compound  symmetry  method  cell length a [Å]  b [Å]  unit-cell edge length c [Å]  beta [°]  expt.
Pt5Se4  P21/c  MS2  6.542  4.634  11.098  101.31  a = 6.584, b = 4.602, c = 11.1 Å (single crystal, X-ray diffraction, on the paper's own axes)